DFT results

1. Pb4SnS5 (C2/m): DFT (r2SCAN) average volume per atom 26 Å³ per atom
2. TiAu2Ga (P4/mmm): MACE-MPA-0 (machine-learned potential) average volume per atom 17 Å³ per atom
3. Mo4RuRh7Co4 (Fmm2): PET-OMat-S (machine-learned potential) average volume per atom 13 Å³ per atom
4. TaMo2 (P4/mmm): SevenNet-0 (machine-learned potential) average volume per atom 17 Å³ per atom
5. Hf2Zr2PtAu3 (I4mm): DFT-PBEsol average volume per atom 19 Å³ per atom
6. AgIn2SbTe2 (I-4m2): BEEF-vdW average volume per atom 37 Å³ per atom
7. Na5AuBr3Cl (Cm): SOGGA average volume per atom 25 Å³ per atom
8. WMoSiGe3 (Amm2): SevenNet-l3i5 (machine-learned potential) average volume per atom 15 Å³ per atom
9. PoSbBr (P3m1): DFT (LDA) average volume per atom 32 Å³ per atom
10. Rb2Cd2OSe2 (C2/m): hybrid DFT (HSE06) average volume per atom 28 Å³ per atom
11. Cu2ZnAl2 (Pmmn): DFT-PBEsol average volume per atom 14 Å³ per atom
12. PtAu4Ag4 (I4/mmm): EAM (force field) average volume per atom 16 Å³ per atom
13. CdZr3 (Fmmm): DFT (r2SCAN) average volume per atom 22 Å³ per atom
14. ScZr4N4 (I4/m): DFT-PBEsol average volume per atom 13 Å³ per atom
15. VCu3 (I4/mmm): SevenNet-l3i5 (machine-learned potential) average volume per atom 12 Å³ per atom
16. ZrTaW2C4 (P2_1/m): DFT (r2SCAN) average volume per atom 11 Å³ per atom
17. RbSb (P2_12_12_1): PET-OMAD-S (machine-learned potential) average volume per atom 42 Å³ per atom [measured: volume = 42.17 Å³/atom (diffraction)]
18. IrCuB (Fdd2): DFT-PBEsol average volume per atom 11 Å³ per atom [measured: volume = 11.74 Å³/atom (diffraction)]
19. K2InCl3 (Immm): MS0 average volume per atom 32 Å³ per atom
20. Sc3RuGa2Zn3 (P-62m): r2SCAN+SOC average volume per atom 17 Å³ per atom
21. Sc2O2ClBr (Pmm2): HSE06+D3 average volume per atom 20 Å³ per atom
22. Mg6YSc3Co4 (Cm): SevenNet-l3i5 (machine-learned potential) (remark: doubtful: it relaxed to a cell whose proportions differ from the given one's by over 8%) average volume per atom 20 Å³ per atom
23. antifluorite Mg2Ge (Fm-3m): DFT-PBEsol average volume per atom 21 Å³ per atom
24. Hg2Zn3SeS2Te2 (Cm): DFT (r2SCAN) average volume per atom 26 Å³ per atom